Simulation summary

| Crystal | Symmetry | System | Theory | Remark | Result | observed |
|---|---|---|---|---|---|---|
| Nb4CNS2 | No. 164 | +3.6% shear, axes [1-100] and [0001] | r²SCAN | - | near-Fermi-level density of states (DOS, window half-width ≈ 0.2 eV) 0.519 states/eV per atom | - |
| In2GaAlSb4 | No. 160 | - | AM05 | doubtful: it includes the strain energy of another functional's geometry | E_f -0.08 eV/atom | - |
| CaLaPd4Ge4 | No. 12 | uniaxially strained by +3% along [010] | PET-OMat-S (machine-learned potential) | - | volume per atom 19.8 Å³ per atom | - |
| Ca2Cu6P5 | I4/mmm | -1% biaxial strain in the (001) plane | GGA-PBE | - | unit cell dimension a 3.973 Å; c 24.86 Å; density 5.215 g cm⁻³; nearest-neighbor distance averaged over all atoms 2.441 Å; minimum distance from Ca to its nearest neighbors 3.008 Å; longest Ca–neighbour distance in the first coordination sphere 3.195 Å | unstrained Ca2Cu6P5 (I4/mmm): a = 4.015, c = 24.657 Å |
| body-centered cubic Li | - | b.c.c. input cell | PW91 | - | volume per atom 20.4 Å³ per atom | volume 21.05 Å³/atom (20 K, diffraction) |
| MnSe | No. 166 | under biaxial strain of +2% in the (0001) plane | GGA-PBE | - | volume per atom 20.0 Å³ per atom | unstrained MnSe (P63mc): volume 24.70 Å³/atom (diffraction) |
| fluorite-type ScH2 | No. 225 | - | GGA-PBEsol | - | unit cell dimension a 4.728 Å; density 2.951 g cm⁻³; nearest-neighbor distance averaged over all atoms 2.047 Å | a = 4.783 Å (diffraction), density 2.851 g/cm³ (CaF2 type, 298 K) |
| HfZrTi2S8 | No. 156 | under biaxial strain of +3% in the (0001) plane | PBE+D3(BJ) | doubtful: the gap is so narrow that the bands may be crossed or inverted | calculated energy band gap 0.11 eV | - |
| Sr2TiSnO6 | No. 25 | - | GGA-PBE | - | E_f -2.66 eV/atom | - |
| MnHgSe2 | No. 8 | uniaxially strained by +3% along [001] | GGA-PBE | - | longest Mn–neighbour distance in the first coordination sphere 2.580 Å; average Poisson strain -1.056 % | - |
| ReRh | No. 123 | uniaxially strained by -1% along [110] | vdW-DF-C09 | - | near-Fermi-level density of states (DOS, window half-width ≈ 0.2 eV) 0.908 states/eV per atom; mean Fermi velocity ⟨v_F⟩ 5.324 10⁵ m/s; strain energy E_s 1.557 meV per atom; tension-positive uniaxial stress -3.602 GPa | - |
| CdS | No. 187 | - | PBE+D3(BJ) | - | E_f -0.43 eV/atom | CdS (α, wurtzite, P63mc): formation enthalpy -34.5 kcal/mol (298 K) |
| GeSn2N4 | No. 6 | - | GGA-PBEsol | - | mean Sn-site bond distance (CN = 4) 2.035 Å | - |
| Zr2CB | P4/mmm | - | MACE-MPA-0 (machine-learned potential) | - | softest optical mode frequency at q = 0 (negative if unstable) 165.6 cm^-1 | - |
| PbZnI4 | No. 156 | under biaxial strain of -1.2% in the (0001) plane | PBE+D3(BJ) | - | strain perpendicular to the (0001) plane 0.832 % | - |
| HoEuPd3Ga5 | Cmc21 | - | PBE+U | - | volume per atom 19.1 Å³ per atom | - |